According to r2SCAN, a (010)-oriented surface of Ga₂Al₂NP₃ (space group No. 8) (film 7.3 angstroms in thickness) has an ionisation energy of 5.8 eV.
At the PBEsol level, a W dopant on a Mo site in a sheet of Cu₂MoSe₄ (site fraction 1/4) shows an ionisation energy of 5.2 eV.
According to r2SCAN, a (100)-oriented surface of dittmarite-type KH₂MnPO₅ (film 8.5 angstroms in thickness) (remark: not the ground state) has an ionisation energy of 4.8 eV.
According to SCAN, a (010)-oriented surface of Mg₆SSe₅ (space group No. 12) (film 5.7 angstroms in thickness) has an ionisation energy of 4.8 eV.
In the lab, the (110) surface of ZnTe (F-43m) shows an ionisation energy of 5.76 eV ((110) face). According to LAK, a (110)-oriented surface of ZnTe (zinc telluride) (space group No. 216) (film 12.8 angstroms in thickness) has an ionisation energy of 5.4 eV.
According to optPBE-vdW, the (10-10) surface of Sc2Zn2O5 (space group P-3m1) (8.3 Å film) has an ionisation energy of 6.1 eV.
At the HSE06 level, a (010)-oriented surface of SnGeBi₂Se₅ (space group No. 8) (film 5.8 angstroms in thickness) shows an ionisation energy of 5.1 eV.
At the HSE06 level, a (100)-oriented surface of Bi₂O₂S (bismuth oxysulphide) (space group No. 58) (film 5.7 angstroms in thickness) shows an ionisation energy of 5.8 eV.